Calculated properties

crystal & space group & case & theory & remark & result & observed \\
\hline
MgZn5O6 & P-3m1 & - & PBEsol0 & - & computed band gap 3.5 eV & - \\
Al4As3Sb & Cm & - & SevenNet-l3i5+D3(BJ) (machine-learned potential) & without LO-TO splitting & highest-frequency Γ mode without LO–TO splitting 351 1/cm & - \\
LuVS$_4$ & I4$_1$/amd & - & rSCAN & doubtful: it includes the strain energy of another functional's geometry & formation energy per atom -1.4 eV per atom & - \\
Ag$_3$Cu$_2$In & P$\bar{6}$m2 & ε$_{biax}$ = +3% in the (0001) plane & PET-OMat-S (machine-learned potential) & - & average volume per atom 17 Å³/atom & - \\
MnFe$_2$Al & I4/mmm & - & PET-OMat-S (machine-learned potential) & - & average volume per atom 11 Å³/atom & - \\
TlRbNiF$_4$ & I4mm & - & LDA+U & - & magnetization M 0.3 μ_B/atom & - \\
Zr$_3$GeSi$_2$N$_8$ & Pm & - & DFT (PBEsol) & - & average volume per atom 14 Å³/atom & - \\
CrRuCN & R3m & - & DFT (PBE) & - & density 7.650 g/cc; mean nearest-neighbour (NN) spacing 1.988 Å; a-axis lattice constant 3.028 Å; unit-cell edge length c 14.69 Å; ⟨d⟩ from the Ru site to its 6 NNs 2.205 Å & - \\
ordered Hg$_{0.5}$Cd$_{0.5}$Se$_{0.25}$S$_{0.25}$Te$_{0.5}$ & Pmm2 & ε$_{biax}$ = +1% in the (001) plane & Stillinger-Weber (force field) & - & average volume per atom 30 Å³/atom & - \\
B2 YZn & - & - & DFT (r2SCAN) & - & density of electronic states g(E) within roughly 0.2 eV on either side of the Fermi level 0.899 states/eV per atom; ⟨v$_F$⟩ 3.889 10⁵ m/s & - \\
LaTaO$_4$ & P$\bar{4}$m2 & - & hybrid DFT (HSE06) & - & computed minimum direct energy gap 4.181 eV & - \\
KTaO3 & Pm-3m & - & vdW-DF & - & electron band mass 0.42 mₑ & electron mass 0.69 m_e (perovskite) \\
ordered Zr$_{0.5}$Ti$_{0.5}$O$_2$ & Pmn2$_1$ & (001) biaxial strain, ε$_∥$ = +2%, ε$_⊥$ = 0 & rigid-ion Morse (force field) & - & energy relative to the unstrained structure 13.69 meV per atom; average in-plane stress (tensile positive) 5.420 GPa & - \\
AlBN$_2$ & R3m & at 5 GPa & PET-OMat-S (machine-learned potential) & - & average volume per atom 8 Å³/atom & - \\
ordered VS$_{1.75}$Se$_{0.25}$ & R3m & - & DFT (LDA) & doubtful: it includes the strain energy of another functional's geometry & formation energy per atom -0.9 eV per atom & - \\
barium hexafluorostannate & R$\bar{3}$ & +1.5% biaxial strain in the (0001) plane & DFT (r2SCAN) & - & average volume per atom 15 Å³/atom & - \\
BaGa$_2$ & P4/nmm & - & DFT (PBEsol) & - & lowest q = 0 optical phonon frequency ν$_{opt}$ (minus sign if imaginary) 74.60 1/cm & - \\
cubic BP & - & - & DFT (PBE) & - & incompressibility 163 GPa & bulk modulus 174 GPa (zinc blende, powder, 300 K, XRD in diamond anvil cell) \\
ordered Sn$_{0.25}$Si$_{0.25}$Ge$_{0.5}$ & Cm & ε$_{biax}$ = -2% in the (100) plane & GFN1-xTB (tight binding) & - & average volume per atom 25 Å³/atom & - \\
TlCuO & Cmcm & - & DFT (PBEsol) & - & lowest q = 0 optical phonon frequency ν$_{opt}$ (minus sign if imaginary) -109.2 1/cm & - \\
ScSi$_2$NbO$_8$ & I$\bar{4}$m2 & (001) biaxial strain, ε$_∥$ = +3.6%, ε$_⊥$ = 0 & MACE-MPA-0 (machine-learned potential) & - & energy relative to the unstrained structure 30.08 meV per atom; average in-plane stress (tensile positive) 10.90 GPa & - \\
HfWO5 & Pmn21 & -1% biaxial strain in the (010) plane & DFT (PBEsol) & - & longest Hf bond length in the first coordination shell 2.070 Å; strain component in the direction normal to (010) 0.523 % & - \\
In$_4$NSb$_3$ & P$\bar{4}$m2 & - & PBE+D3(BJ) & - & density of electronic states g(E) within roughly 0.2 eV on either side of the Fermi level 0.206 states/eV per atom & - \\
InSbSeTe$_2$ & - & 2D sheet, biaxially strained in plane by -0.5% & HSEsol & doubtful & electron affinity (EA) 4.8 eV & - \\